First-principles data

CoIrAl5 (Cm) by DFT (PBE) → average DOS within approximately ±0.2 eV of the Fermi level 0.428 states/eV per atom
N2 Ru1 Zr1 (P-6m2) by DFT (PBE) → average DOS within approximately ±0.2 eV of the Fermi level 0.724 states/eV per atom, direction-averaged Drude plasma frequency 3.783 eV, ab-plane unscreened plasma frequency 4.379 eV, ħω_p,c 2.140 eV, direction-averaged resistivity scaling figure of merit (ρ_0λ) 11.20 10⁻¹⁶ Ω m², ρ_0λ within the basal plane 8.464 10⁻¹⁶ Ω m²
Ge1 Si3 Ti2 V2 (Pm) by DFT (PBE) → average DOS within approximately ±0.2 eV of the Fermi level 0.712 states/eV per atom
C2 N2 Nb1 Ta3 (P3m1), +2% [0001] uniaxial strain by DFT (LDA) → average DOS within approximately ±0.2 eV of the Fermi level 0.591 states/eV per atom
Nb3 Ta1 (Fm-3m), in the unit cell of TaW3 by DFT (r2SCAN) → average DOS within approximately ±0.2 eV of the Fermi level 1.208 states/eV per atom, average electron speed at the Fermi level 6.116 10⁵ m/s
SnSi2C3 (P3m1) by vdW-DF2 → average DOS within approximately ±0.2 eV of the Fermi level 0.149 states/eV per atom
IrCoNi2Si4 (Pm) by DFT (PBE) → average DOS within approximately ±0.2 eV of the Fermi level 0.367 states/eV per atom
Al3 Pt1 (Cmmm) by r2SCAN+rVV10 → average DOS within approximately ±0.2 eV of the Fermi level 0.301 states/eV per atom
Hf1 Ta2 (Fd-3m) by DFT (PBEsol) → average DOS within approximately ±0.2 eV of the Fermi level 2.132 states/eV per atom
Ag1 In1 (Pm-3m) by DFT (PBEsol) → average DOS within approximately ±0.2 eV of the Fermi level 0.395 states/eV per atom, average electron speed at the Fermi level 12.09 10⁵ m/s
S4 Ta1 W1, atomically thin sheet, uniaxial strain of +4.5% parallel to the shortest primitive vector, no Poisson relaxation by PW91 → average DOS within approximately ±0.2 eV of the Fermi level 0.380 states/eV per atom
In2 P1 Sb1 (P3m1), (0001) biaxial strain, ε = -0.5% by SCAN → average DOS within approximately ±0.2 eV of the Fermi level 0.031 states/eV per atom
TiNiSi4 (Amm2), at 4 GPa by MS2 → average DOS within approximately ±0.2 eV of the Fermi level 0.524 states/eV per atom
NbWCo6 (P-6m2), +2.4% biaxial strain in the (0001) plane by DFT (PBEsol) → average DOS within approximately ±0.2 eV of the Fermi level 0.993 states/eV per atom, strain energy E_s 21.28 meV atom⁻¹, average in-plane stress (tensile positive) 12.25 GPa
hcp Hf by DFT (r2SCAN) → average DOS within approximately ±0.2 eV of the Fermi level 0.664 states/eV per atom
Mo1 W3 (Pm-3n) by revPBE → average DOS within approximately ±0.2 eV of the Fermi level 0.341 states/eV per atom
C1 Hf1 N2 Ti2 (P3m1), (0001) biaxial strain, ε = +2% by vdW-DF2 → average DOS within approximately ±0.2 eV of the Fermi level 0.400 states/eV per atom, strain energy E_s 12.50 meV atom⁻¹, average in-plane stress (tensile positive) 8.775 GPa
B2 NiAl (Pm-3m) by DFT (PBE) → average DOS within approximately ±0.2 eV of the Fermi level 0.423 states/eV per atom, average electron speed at the Fermi level 6.948 10⁵ m/s, shear modulus (VRH average) 72.20 GPa, E_Hill 188.3 GPa, single-crystal elastic constant C11 206.0 GPa, single-crystal elastic constant C12 137.1 GPa [experimental value: shear modulus 71.5 GPa (polycrystal, 295 K), Young's modulus 188 GPa, C11 212 GPa (B2, single crystal, 298 K), C12 137 GPa]
Au2 Co1 Cu1 (C2/m), (100) biaxial strain, ε = +2% by DFT (r2SCAN) → average DOS within approximately ±0.2 eV of the Fermi level 0.518 states/eV per atom, average electron speed at the Fermi level 4.805 10⁵ m/s, near-E_F spin polarization -48.01 %, highest spin moment of any atom 2.098 μB
C1 Ge1 Pb1 Sn1 (Pmm2), at p = 4.5 GPa by rev-vdW-DF2 → average DOS within approximately ±0.2 eV of the Fermi level 0.239 states/eV per atom
Pt1 Ru1 (R-3m), (0001) biaxial strain, ε = -0.5% by DFT (PBEsol) → average DOS within approximately ±0.2 eV of the Fermi level 1.393 states/eV per atom, average electron speed at the Fermi level 4.371 10⁵ m/s, strain energy E_s 1.626 meV atom⁻¹, average in-plane stress (tensile positive) -3.295 GPa
Hf4CN (I-4m2), -2.25% biaxial strain in the (001) plane by WC → average DOS within approximately ±0.2 eV of the Fermi level 0.365 states/eV per atom
TaSiCSn (Pmm2), at 10 GPa by DFT (PBE) → average DOS within approximately ±0.2 eV of the Fermi level 0.512 states/eV per atom, average electron speed at the Fermi level 4.100 10⁵ m/s
IrAl3 (Pm-3m) by DFT (PBE) → average DOS within approximately ±0.2 eV of the Fermi level 0.268 states/eV per atom, average electron speed at the Fermi level 9.380 10⁵ m/s